First-principles data

crystal	symmetry	system	method	calculated smallest direct gap [eV]	measured
cristobalite-type BAsO4	-	-	GW (G₀W₀@PBE)	7.587	-
WS2	-	2D form, +0.8% uniaxial strain in its plane, at right angles to a shortest lattice vector	HSE06@PBE	2.287	-
HfSi3C4	R3m	-	GFN1-xTB (tight binding)	1.377	-
ZrHf2SSe5	P3m1	-0.8% biaxial strain in the (0001) plane	DFT-HSE06	1.625	-
defect chalcopyrite In2ZnSe4	-	+2% biaxial strain in the (001) plane, other dimensions held	HSE06@PBE	1.683	unstrained In2ZnSe4 (thiogallate, I-4): smallest direct gap = 1.82 eV (300 K, optical)
Ti2SrBaO6	Fm-3m	+1.5% biaxial strain in the (110) plane	WC	1.586	Ti2SrBaO6 (alloy, Pm-3m): smallest direct gap = 3.96 eV (film, optical transmittance)
Tl3PBr6	Fm-3m	at 1.5 GPa	PBE0@PBE	1.305	-
orthorhombic SnSe	Pnma	-	GLLB-SC	1.212	smallest direct gap = 1.05 eV (orthorhombic layered Pmcn, 300 K, polarised white-light reflection/transmission)